Simulation summary

* Pt<sub>5</sub>PdS<sub>12</sub> (C2/m, no. 12): rev-vdW-DF2 calculated minimum direct band gap 0.630 eV
* ordered AgInTe<sub>1.5</sub>S<sub>0.5</sub> (C2, no. 5): HSE06 hybrid DFT calculated minimum direct band gap 1.025 eV
* Ba<sub>2</sub>PbZr<sub>3</sub>O<sub>9</sub> (C2, no. 5), (100) in-plane biaxial strain of +2.4%: r²SCAN+rVV10 calculated minimum direct band gap 4.045 eV
* stannite Cu<sub>2</sub>HgSnSe<sub>4</sub>, (001) in-plane biaxial strain of -1.2%: CAM-B3LYP calculated minimum direct band gap 2.656 eV [experiment: unstrained Cu2HgSnSe4 (stannite, I-42m): band gap = 0.17 eV (300 K, direct)]
* α-PbO (P4/nmm), +1% uniaxial strain along [100]: HSE06 hybrid DFT calculated minimum direct band gap 3.271 eV [experiment: unstrained PbO (P4/nmm): smallest direct gap = 2.84 eV (300 K, optical absorption)]
* rhombohedral lanthanum gallium oxide (R-3c, no. 167), shear strain of +5.4% between the [0001] and [1-100] directions: WC calculated minimum direct band gap 3.658 eV [experiment: unstrained LaGaO3 (orthorhombic perovskite, Pnma): band gap = 4.4 eV]
* C<sub>2</sub>H<sub>7</sub>N<sub>3</sub>O<sub>2</sub> (P-1, no. 2), under 1 GPa pressure: rev-vdW-DF2 calculated minimum direct band gap 3.711 eV
* Cs4KCuO2Se (P4/mmm): DD-r²SCANH calculated minimum direct band gap 3.175 eV
* ordered Zr<sub>0.5</sub>Ti<sub>0.5</sub>O<sub>2</sub> (P-42<sub>1</sub>m, no. 113), +2% [001] uniaxial strain: HSE06 hybrid DFT calculated minimum direct band gap 3.982 eV, harmonic mean of the directional hole effective masses 1.978 mₑ [experiment: unstrained Zr0.5Ti0.5O2 (alloy, Pbcn): band gap = 3.65 eV (diffuse reflectance at room temperature)]
* Ga<sub>3</sub>Se<sub>2</sub>S (P3m1, no. 156): TASK calculated minimum direct band gap 2.243 eV
* Pb<sub>5</sub>Ge<sub>3</sub>O<sub>8</sub> (I4mm, no. 107): TASK calculated minimum direct band gap 1.964 eV
* SnS2, sheet: HSE06@PBE calculated minimum direct band gap 2.708 eV